{"compound": "trigonal Au3 Cs1 Se2", "space_group": "No. 164", "method": "PBE", "V/N [A^3/atom]": 34.6, "experimental value": "volume = 29.64 Å³/atom (diffraction)"}
{"compound": "monoclinic Cu5 Ni3", "space_group": "No. 10", "method": "PBEsol", "calculated band gap [eV]": 0.00}